{"formula": "orthorhombic TaWAl", "sg": "Fmm2, No. 42", "xc": "PBEsol", "min. optical phonon freq. at Γ (imag. as negative) [cm⁻¹]": 81.45, "λ": 0.379, "300 K electron mean free path [nm]": 6.142}
{"formula": "Nb2V3Fe", "sg": "R-3m", "xc": "PBEsol", "remark": "without LO-TO splitting", "top zone-centre optical mode [cm⁻¹]": 408}
{"formula": "trigonal KScS₂", "sg": "P3̄m1, No. 164", "xc": "PET-OMat-S+D3(BJ) (machine-learned potential)", "V/N [Å^3/atom]": 22.6, "lab value": "KScS2 (R-3m): volume = 22.76 Å³/atom (292 K, diffraction)"}
{"formula": "tetragonal IrCo₃Al₄", "sg": "P4/mmm, No. 123", "xc": "vdW-DF2", "V/N [Å^3/atom]": 13.0}
{"formula": "rhombohedral LaLiSTe", "sg": "R3̄m, No. 166", "case": "(101̄0) in-plane biaxial strain of +1.5%", "xc": "HSE06", "length of lattice vector a [Å]": 4.672, "c-axis lattice parameter [Å]": 35.14, "mass per unit volume [g/cm3]": 4.519, "mean nearest-neighbour (NN) spacing [Å]": 2.829, "shortest Te nearest-neighbour distance [Å]": 2.838, "longest Te bond length in the first coordination shell [Å]": 2.865}
{"formula": "TiIrGe", "sg": "P-6m2", "xc": "optB88-vdW", "D(E) averaged from about 0.2 eV below to about 0.2 eV above EF [states/eV per atom]": 0.694, "Fermi velocity averaged over the Fermi surface [10⁵ m/s]": 4.085}
{"formula": "AlB2N3", "sg": "Imm2", "case": "-1.5% uniaxial strain along [010], other dimensions held", "xc": "r²SCAN", "calculated VBM–CBM gap [eV]": 3.74}
{"formula": "HfNbSi", "sg": "Ima2", "case": "on the lattice of HfWSi", "xc": "revTPSS", "calculated VBM–CBM gap [eV]": 0.00}
{"formula": "Rb2TeS2", "sg": "Cmc21", "case": "+3% biaxial strain in the (001) plane, other dimensions held", "xc": "PBEsol", "remark": "doubtful", "total (electronic + ionic) dielectric constant": 11.4}
{"formula": "monoclinic MoGeO₂", "sg": "C2/m, No. 12", "case": "(010) in-plane biaxial strain of -1%", "xc": "r²SCAN", "calculated VBM–CBM gap [eV]": 0.00}
{"formula": "PbO2", "sg": "I41/amd", "case": "-1.5% biaxial strain in the (100) plane", "xc": "r²SCAN", "min. optical phonon freq. at Γ (imag. as negative) [cm⁻¹]": 91.66}
{"formula": "rhombohedral Cd₃SnS₃Se", "sg": "R3m, No. 160", "xc": "PBEsol", "D(E) averaged from about 0.2 eV below to about 0.2 eV above EF [states/eV per atom]": 0.101}